Crystal	Symmetry	Case	Functional	Result	experiment
Cd3Zn2Se3Te2	P1, no. 1	Se-site As (As_Se) (next to 4 Cd), substituted fraction x = 1/9	HSE06	calculated largest eigenvalue gap in the neighborhood of the Fermi level 1.230 eV; calculated ε(lowest unoccupied) − ε(highest occupied) 0.000 eV	-
Mg2Cd2S3Te	P3m1, no. 156	Te-site Se (Se_Te), substituted fraction x = 1/4	HISS	calculated largest eigenvalue gap in the neighborhood of the Fermi level 1.657 eV; calculated ε(lowest unoccupied) − ε(highest occupied) 1.657 eV	-
Zn4S3Te	P-4m2, no. 115	neutral Te on the S site (Te_S) (site 2 of 2), supercell of 32 atoms	HSE06	calculated largest eigenvalue gap in the neighborhood of the Fermi level 2.172 eV; calculated ε(lowest unoccupied) − ε(highest occupied) 2.172 eV	-
CaHCl2	P-1, no. 2	Cl-site Br (Br_Cl) (site 1 of 2), substituted fraction x = 1/20	ωB97X	calculated largest eigenvalue gap in the neighborhood of the Fermi level 11.84 eV; calculated ε(lowest unoccupied) − ε(highest occupied) 11.84 eV	-
In3Ga5Sb8	P-4m2, no. 115	In-site Cd (Cd_In) (site 2 of 2), substituted fraction x = 1/6	HSE06	calculated largest eigenvalue gap in the neighborhood of the Fermi level 0.283 eV; calculated ε(lowest unoccupied) − ε(highest occupied) 0.000 eV	-
Ba3W2O9	R-3c, no. 167	W-site Gd (Gd_W), substituted fraction x = 1/4	r2SCAN	calculated largest eigenvalue gap in the neighborhood of the Fermi level 2.100 eV; calculated ε(lowest unoccupied) − ε(highest occupied) 1.108 eV	-
TiSiO4	F-43m, no. 216	Ti-site Al (Al_Ti), substituted fraction x = 1/4	HSE06	calculated largest eigenvalue gap in the neighborhood of the Fermi level 5.339 eV; calculated ε(lowest unoccupied) − ε(highest occupied) 0.000 eV; net spin magnetisation per cell 0.985 μB; highest spin moment of any atom 0.130 μB	-
Ag4TiTe4	I-42m, no. 121	-	sX-LDA	calculated largest eigenvalue gap in the neighborhood of the Fermi level 1.726 eV; calculated ε(lowest unoccupied) − ε(highest occupied) 1.726 eV	-
LiCa3SbO6	R-3c, no. 167	-	DD-RSH-CAM	calculated largest eigenvalue gap in the neighborhood of the Fermi level 7.303 eV; calculated ε(lowest unoccupied) − ε(highest occupied) 7.303 eV	-
AgCN4H4	P-1	neutral H vacancy (site 3 of 4), 40-atom cell	HSE06+D3(BJ)	calculated largest eigenvalue gap in the neighborhood of the Fermi level 2.905 eV; calculated ε(lowest unoccupied) − ε(highest occupied) 2.905 eV; net spin magnetisation per cell 1 μB	-
Cd4Zn2STe5	Cm, no. 8	-	HSE06	calculated largest eigenvalue gap in the neighborhood of the Fermi level 1.472 eV; calculated ε(lowest unoccupied) − ε(highest occupied) 1.472 eV	-
Y2Sc4O9	Cm, no. 8	neutral interstitial O (O_i), supercell of 30 atoms	r²SCANh	calculated largest eigenvalue gap in the neighborhood of the Fermi level 4.780 eV; calculated ε(lowest unoccupied) − ε(highest occupied) 4.780 eV	-
fluorite CeO2	-	Ce-site Nb (Nb_Ce), substituted fraction x = 1/8	RS-DDH	calculated largest eigenvalue gap in the neighborhood of the Fermi level 3.028 eV; calculated ε(lowest unoccupied) − ε(highest occupied) 0.000 eV; net spin magnetisation per cell 1 μB; highest spin moment of any atom 0.172 μB	undoped CeO2 (Fm-3m): band gap 3.2 eV (bulk)
Ba3Gd4O9	R3, no. 146	neutral Gd monovacancy (V_Gd) (site 3 of 4), supercell of 32 atoms	PBEsol	calculated largest eigenvalue gap in the neighborhood of the Fermi level 2.333 eV; calculated ε(lowest unoccupied) − ε(highest occupied) 0.000 eV	-
Y3Sc2In3N8	Cm, no. 8	-	HSE06	calculated largest eigenvalue gap in the neighborhood of the Fermi level 2.061 eV; calculated ε(lowest unoccupied) − ε(highest occupied) 2.061 eV	-
scheelite-type ZrSiO4	-	Si-site Cr (Cr_Si), substituted fraction x = 1/8	HSE06	calculated largest eigenvalue gap in the neighborhood of the Fermi level 3.546 eV; calculated ε(lowest unoccupied) − ε(highest occupied) 3.546 eV; net spin magnetisation per cell 2 μB; highest spin moment of any atom 1.645 μB	undoped ZrSiO4 (I41/amd): band gap 7.1 eV (estimate from synchrotron-excited luminescence spectra)